Q: What does HISS give for NaAgAl2S4 (I-4) (+2% biaxial strain in the (001) plane, other dimensions held)?
A: The computed smallest direct gap is 4.308 eV, the energy relative to the unstrained cell is 6.784 meV/atom and the mean in-plane stress, positive in tension is 2.369 GPa.

Q: What does HSE03 give for fcc Zn?
A: The volume is 15.2 Å³/atom.
Experiment gives Zn (P63/mmc) a volume of 15.21 Å³/atom (diffraction).

Task: estimate the PBEsol result for AlAsGa2P2 (No. 8) (remark: doubtful).
Answer: mean electron mass 0.35 m_e

Q: What does LDA give for CSi3 (No. 12) (biaxially strained by +0.75% in the (001) plane)?
A: The volume is 14.6 Å³/atom.

Q: What does PBEsol give for W3Cr5 (P4/mmm)?
A: The density of states within about 0.2 eV of the Fermi level is 0.616 states/eV per atom.

Q: What does PBEsol give for In2AlN3 (indium aluminum nitride) (No. 164) (biaxially strained by +1.6% in the (0001) plane)?
A: The volume is 11.4 Å³/atom.

Q: What does PBEsol give for CuS (Fm-3m)?
A: The density of states within about 0.4 eV of the Fermi level is 0.502 states/eV per atom and the highest zone-centre vibration of the computed cell is 297.4 cm⁻¹.

Task: estimate the GLLB-SC result for Ba2PCl (R-3m).
Answer: mean electron mass 0.51 m_e

Task: estimate the r²SCAN result for GeSe5Sn4 (No. 166).
Answer: lowest optical phonon at the zone centre (negative if imaginary) -76.14 cm⁻¹

Task: estimate the PET-OMAD-S (machine-learned potential) result for Ag2CdTiSe2Te2 (Fmm2).
Answer: energy of formation -0.36 eV/atom

Task: estimate the PBEsol result for HfTa3Pd2Sb6 (Fmm2).
Answer: volume 20.3 Å³/atom

Task: estimate the HSE06 result for YTiAg4 (Cmmm) (on the lattice of YScAg4).
Answer: density of states within about 0.2 eV of the Fermi level 0.320 states/eV per atom, spin polarisation near the Fermi level -7.06 % and largest spin moment on one atom 1.144 μB

Q: What does r²SCAN give for AlB4N4P (No. 160) (shear strain of +1.2% between the [11-20] and [1-100] directions)?
A: The mean distance to the nearest neighbour is 1.624 Å, the shortest distance from Al to its first shell of neighbours is 1.777 Å and the longest distance from Al to its first shell of neighbours is 1.890 Å.

Q: What does LDA+SOC give for Sb2Se6Sn3 (No. 162) (remark: doubtful: it includes the strain energy of another functional's geometry)?
A: The energy of formation is -0.27 eV/atom.

Task: estimate the r²SCAN result for Sn2PbSi (tin lead silicide) (No. 187) ([0001] axis strained uniaxially by -3%).
Answer: lowest optical phonon at the zone centre (negative if imaginary) 17.19 cm⁻¹

Task: estimate the PET-OMat-S (machine-learned potential) result for As6In8PSb (No. 160).
Answer: elastic constant C44 21.57 GPa, Poisson's ratio (Hill average) 0.279, Vickers hardness (empirical estimate) 3.687 GPa, longitudinal speed of sound in a polycrystal 3.898 km/s, transverse speed of sound in a polycrystal 2.157 km/s and elastic Debye temperature 230.1 K